Simulation summary

TiHfCN (space group P4/mmm), uniaxial strain ∥ [001]: +1.6% by DFT (r2SCAN) → near-Fermi-level density of states (DOS, window half-width ≈ 0.2 eV) 0.303 states/eV per atom, average electron speed at the Fermi level 6.562 10⁵ m/s, strain energy 4.709 meV/atom, uniaxial stress (+ tensile, − compressive) 8.171 GPa
Pt2PdNiSi4 (space group Pm) by PET-OMat-S (machine-learned potential) (remark: without LO-TO splitting) → ω_max(Γ) 418 cm⁻¹
Zr2InBiTe2 (space group P-4m2) by DFT (PBEsol) → ΔEf -0.63 eV atom⁻¹
Ta5W2C7 (space group R-3m), +2% [1-100] uniaxial strain, lateral dimensions fixed by DFT (PBE) → theoretical band-gap energy 0.00 eV
SnGe7C4 (space group Cm) by DFT (PBEsol) → theoretical band-gap energy 0.00 eV
WVO4 (space group Cmmm), ferromagnetically ordered by DFT (PBE) → near-Fermi-level density of states (DOS, window half-width ≈ 0.4 eV) 0.480 states/eV per atom, spin polarization P close to the Fermi level 50.02 %, maximum spin magnetic moment on a single atom 1.674 μB
Pt3Fe (space group Pm-3m), same cell size and shape as Ni3Fe by DFT (r2SCAN) → net spin moment 1.01 μB per atom [expt.: unstrained Fe0.25Pt0.75 (alloy, Fm-3m): saturation moment per atom 0.94 μB (4.2 K, magnetization)]
MgSn2ZnO4 (space group Pm) by DFT (PBEsol) → harmonic average of the effective mass of holes over crystal directions 0.641 m0
Pb2ZrTiO6 (space group Imm2) by GW (G₀W₀@PBE) → theoretical band-gap energy 3.82 eV
WMoSe2Te2 (space group P-6m2), under biaxial strain of -1.5% in the (0001) plane by SevenNet-0+D3(BJ) (machine-learned potential) → volume 21.8 Å³ per atom
RuCo3 (space group R-3m) by vdW-DF-cx (remark: doubtful: it includes the strain energy of another functional's geometry) → ΔEf 0.15 eV atom⁻¹
Al2PAs (space group R3m), under biaxial strain of -1.2% in the (11-20) plane by PBE+D4 → strain energy 3.236 meV/atom, mean biaxial stress (tension positive) -2.029 GPa